Computed values

We ran EAM (force field) on Ni8Cu3 (space group C2/m) and found that its lowest optical phonon at the zone centre (negative if imaginary) is 93.94 cm⁻¹.
We ran SevenNet-l3i5+D3(BJ) (machine-learned potential) on CdZn5Te6 (space group Cm) and found that its volume is 29.4 Å³/atom.
We ran HISS on a 2D sheet of SnW2S5Te (space group Cm, no. 8) (layer count 2) and found that its calculated band gap is 0.78 eV.
We ran DFT (r2SCAN) on TiRu3RhAl3 (space group P4mm) and found that its lattice constant a is 3.015 Å and its lattice constant c is 11.96 Å.
We ran hybrid DFT (HSE06) on In3Zr5 (space group Cmmm, no. 65) and found that its bulk modulus is 97 GPa.
We ran DFT (r2SCAN) on IrZr (space group Cmcm, no. 63) and found that its volume is 18.3 Å³/atom. Experiment gives IrZr (Pm-3m) a volume of 18.26 Å³/atom (diffraction).
When the Al2GaPSb2 (100) surface (space group Imm2, no. 44) (4.2 Å thin film) is calculated with DFT (LDA), the electron affinity is 3.93 eV.
We ran r2SCAN+D3(BJ)-ATM on the (100) surface of MgHg4STe4 (space group I-4m2) (4.5 Å film) and found that its surface energy is 0.24 J/m2.
We ran DFT (r2SCAN) on the Ni_{Cr} defect in AlGa2CrO6 (space group R3, no. 146) (site fraction 1/4) and found that its net spin moment of the cell is 10 μB and its largest spin moment on one atom is 2.446 μB.
When LuNiIn2 (space group Cmcm) is calculated with hybrid DFT (HSE06), the calculated band gap is 0.00 eV.
We ran MACE-MPA-0 (machine-learned potential) on the BiCaBa2O6 (11-20) surface (space group R-3, no. 148) (12.3 Å thin film) and found that its surface energy is 0.70 J/m2.
When the Vac_{Ir}⁰ defect in Al4Cu2Ir (space group Cmmm, no. 65) (supercell of 28 atoms) is calculated with DFT (r2SCAN), the mean outward shift of the defect site's first shell of neighbours is -0.030 Å and the largest shift of a host atom is 0.079 Å.
We ran DFT-PBEsol on Mn2PtNi5La4Si8 (space group I-42m, no. 121) and found that its energy of formation is -0.81 eV/atom.
We ran DFT (r2SCAN) on Au3Sb2 (space group P-3m1, no. 164) (remark: doubtful: it includes the strain energy of another functional's geometry) and found that its energy of formation is 0.04 eV/atom.
We ran TASK on the Cd2SeTe (110) surface (space group I-42d, no. 122) (8.9 Å thin film) and found that its ionization energy is 5.79 eV.
We ran DFT-PBEsol on Au2NiLa (space group Cmcm, no. 63) and found that its volume is 19.1 Å³/atom.
We ran DFT-PBEsol on the Vac_{Y}⁰ defect (next to 1 Ga and 7 Zn) in GaZn3Y4 (space group R-3m, no. 166) (32 atoms per supercell, pure elements as reference) and found that its defect formation energy is 2.42 eV.
When Pd7AuIn4 (space group Cm) (far pair) is calculated with DFT-PBEsol (remark: doubtful: the reference from which the result counts may be unsound), the interaction energy of the pair (negative for attraction) is 0.098 eV.
We ran PBEsol+D3(BJ) on a 2D sheet of NaCN4H3O (space group Pmma, no. 51) (1-layer slab) and found that its calculated smallest direct gap is 5.184 eV.
We ran DFT-PBEsol on the NiVLaP2 (100) surface (space group I-4m2, no. 119) (3.8 Å thin film) and found that its work function is 3.83 eV.
We ran DFT (r2SCAN) on the Pb_{Ag} defect (site 6 of 7) in Sn3Ag7Pd5Sb (space group Pm, no. 6) (site fraction 1/14) and found that its substitution energy is 0.74 eV.
When GaAl3In6P2As8 (space group C2, no. 5) is calculated with DFT (r2SCAN), the mean electron mass is 0.07 m_e.
When Al7Ag4Ca3 (space group P-1, no. 2) is calculated with DFT (r2SCAN), the lattice constant a is 4.385 Å, the lattice constant b is 8.310 Å and the lattice constant c is 8.612 Å.
When the Va_{Ta}⁰ defect in VWTa2S8 (space group Imm2, no. 44) (24 atoms per supercell, pure elements as reference) is calculated with rVV10, the defect formation energy is 4.90 eV.